orthorhombic Ag2SO4 by LAK → volume 14.1 Å³/atom [measured: volume 13.40 Å³/atom (diffraction)]
alpha-NbO2 in I41/a by RPBE → volume 12.2 Å³/atom [measured: volume 11.71 Å³/atom (diffraction)]
LiNO3 in R-3c by vdW-DF3-opt2 → volume 9.4 Å³/atom
YCu in Pm-3m by HSE06+D3 → volume 19.9 Å³/atom
half-Heusler ZrNiSn in F-43m by optB88-vdW → volume 19.3 Å³/atom [measured: volume 18.91 Å³/atom (diffraction)]
AgInTe2 in I-42d by LDA → volume 31.9 Å³/atom [measured: volume 33.02 Å³/atom (diffraction)]
spinel MgCr2O4 by vdW-DF2 → volume 11.0 Å³/atom [measured: volume 10.33 Å³/atom (diffraction)]
Heusler Ni2HfGa by revTPSS → volume 13.4 Å³/atom [measured: volume 13.81 Å³/atom (diffraction)]
GdC2 in I4/mmm by vdW-DF3-opt2 → volume 14.3 Å³/atom
chalcopyrite ZnSiAs2 in I-42d by RPBE → volume 22.8 Å³/atom
LiClO4 in Pnma by r2SCAN+D4 → volume 11.6 Å³/atom [measured: volume 11.91 Å³/atom (173 K, diffraction)]
Lu in P63/mmc by vdW-DF3-opt2 → volume 27.9 Å³/atom [measured: volume 29.69 Å³/atom (diffraction)]
B11 TiAg in P4/nmm by rev-vdW-DF2 → volume 17.0 Å³/atom [measured: TiAg (P4/mmm): volume 17.17 Å³/atom (diffraction)]
TmAu2 in I4/mmm by r2SCAN+D4 → volume 19.8 Å³/atom [measured: volume 19.69 Å³/atom (diffraction)]
stibiocolumbite (NbSbO4) by HSEsol → volume 13.2 Å³/atom [measured: volume 13.47 Å³/atom (diffraction)]
ZnAs in Pbca by BLYP → volume 21.7 Å³/atom [measured: volume 19.49 Å³/atom (300 K, diffraction)]
BiMg2VO6 in Pnma by B3LYP → volume 13.6 Å³/atom
ceria (CeO2) by vdW-DF2 → volume 14.5 Å³/atom [measured: volume 13.20 Å³/atom (diffraction)]
rock-salt KCl in Fm-3m by vdW-DF3-opt2 → volume 30.1 Å³/atom [measured: volume 30.94 Å³/atom (diffraction)]
rock-salt LaTe by MS2 → volume 33.1 Å³/atom [measured: volume 33.32 Å³/atom (diffraction)]
YbB6 in Pm-3m by BEEF-vdW → volume 10.1 Å³/atom
CsNO3 in P31 by r2SCAN0 → volume 17.4 Å³/atom [measured: volume 18.00 Å³/atom (diffraction)]
La4Ni3O10 in Cmce by rev-vdW-DF2 → volume 12.0 Å³/atom [measured: volume 12.16 Å³/atom (diffraction)]
Ba3Bi2TeO9 in P-3c1 by PBE → volume 17.0 Å³/atom [measured: volume 16.41 Å³/atom (diffraction)]
GdVO4 in I41/amd by vdW-DF-cx → volume 13.7 Å³/atom [measured: volume 13.86 Å³/atom (293 K, diffraction)]
AlB2-type TaB2 by r2SCANh → volume 9.1 Å³/atom [measured: volume 8.81 Å³/atom (diffraction)]
rock-salt LiCl by r2SCAN+rVV10 → volume 16.4 Å³/atom [measured: volume 17.00 Å³/atom (diffraction)]
Fe2B2O5 in P-1 by PBE0 → volume 10.1 Å³/atom
CaSnSiO5 in C2/c by PBEsol → volume 12.2 Å³/atom [measured: volume 12.16 Å³/atom (diffraction)]
anti-NiAs-type CrH by optB88-vdW → volume 6.7 Å³/atom
γ-LiAlO2 by r2SCAN → volume 10.4 Å³/atom [measured: volume 10.43 Å³/atom (345 K, diffraction)]
CaMgSi in Pnma by HSEsol → volume 22.4 Å³/atom [measured: volume 22.68 Å³/atom (100 K, diffraction)]